| Compound | Space group | System | Functional | Volume [Å³/atom] | measured |
|---|---|---|---|---|---|
| CdSn3O4 | P4mm | - | rev-vdW-DF2 | 18.0 | - |
| Fe2IrNi5 | I4/mmm | at 8 GPa | MACE-MPA-0 (machine-learned potential) | 11.4 | - |
| NaBH4 | P42/nmc | started as P42/nmc | GGA-PBE | 9.3 | - |
| rock-salt NaBr | Fm-3m | -2.4% biaxial strain in the (001) plane | GGA-PBEsol | 25.1 | unstrained NaBr (Fm-3m): volume 26.64 Å³/atom (diffraction) |